First-principles data

compound  space group  system  method  remark  result  measured
tetragonal lanthanum oxychloride  P4/nmm  (001)-plane biaxial strain: -1.5%  HSE06@PBE  -  calculated smallest valence-to-conduction band gap at the same k-point 6.242 eV  -
tetragonal LuNaSSe  I41md  +1.5% axial strain in the [110] direction  PBE+D3  -  average electron effective mass 0.36 m0  -
tetragonal Sr2CoCr2O6  I4/mmm  -  PBE+U  -  enthalpy of formation -2.1 eV per atom  -
tetragonal ordered Ta0.5Nb0.5Ru3  P4/mmm  (001)-plane biaxial strain: -0.8%  DFT-LDA  -  mean atomic volume 14 Å³ per atom  -
tetragonal ReMoO6  P4212  (100)-plane biaxial strain: -3%  PET-OMat-S (machine-learned potential)  -  mean atomic volume 13 Å³ per atom  -
LiCuMn2O4  P-1  -  GGA-PBE  -  enthalpy of formation -1.5 eV per atom  -
cubic titanium  Fm-3m  -  r2SCAN meta-GGA  -  electronic DOS in a window of about ±0.2 eV centered on the Fermi energy 1.561 states/eV per atom; mean Fermi speed 3.489 10⁵ m/s; shear modulus (VRH average) 39.22 GPa; E_VRH 105.3 GPa; elastic modulus C11 135.1 GPa; elastic modulus C12 99.92 GPa  Ti (P63/mmc): shear modulus = 43.8 GPa (293 K); Ti (hcp): Young's modulus = 116 GPa (average)
rutile tungsten dioxide  -  -  GGA-PBE  doubtful  electronic DOS in a window of about ±0.4 eV centered on the Fermi energy 0.304 states/eV per atom  -
monoclinic Fe2Pt2PdNi  Cm  +1.2% axial strain in the [100] direction  PET-OMat-S (machine-learned potential)  -  energy difference ΔE with respect to the unstrained lattice 1.353 meV/atom; uniaxial stress (+ tensile, − compressive) 2.743 GPa  -
LuScAl4O8  C2/m  -  r2SCAN meta-GGA  -  electronic DOS in a window of about ±0.4 eV centered on the Fermi energy 0.255 states/eV per atom  -
cubic indium(III) arsenide  F-43m  under biaxial strain of +3% in the (110) plane, other dimensions fixed  GGA-PBE  without LO-TO splitting  highest-frequency Γ mode without LO–TO splitting 189 cm-1  unstrained InAs (zinc blende, F-43m): highest zone-centre phonon = 218.7 cm⁻¹ (300 K, micro-Raman backscattering)
orthorhombic ScPb2NbO6  Amm2  (100)-plane biaxial strain: -2%  HSEsol  -  calculated smallest valence-to-conduction band gap at the same k-point 3.811 eV  unstrained ScPb2NbO6 (alloy, Pm-3m): band gap = 3.2 eV (optical absorption edge)
L12 AuCu3  -  -  AM05  -  electronic DOS in a window of about ±0.2 eV centered on the Fermi energy 0.286 states/eV per atom; mean Fermi speed 8.888 10⁵ m/s  -
tetragonal BaPbNb2O6  P4mm  -  GGA-PBEsol  -  mean atomic volume 13 Å³ per atom  -
trigonal CaZnO2  P3m1  (0001)-plane biaxial strain: -1%  PBE0@PBE  -  calculated smallest valence-to-conduction band gap at the same k-point 4.870 eV  -
orthorhombic lithium manganate  Imma  -  GGA-PBEsol  not the ground state  total magnetic moment per atom 1.0 μ_B/atom  -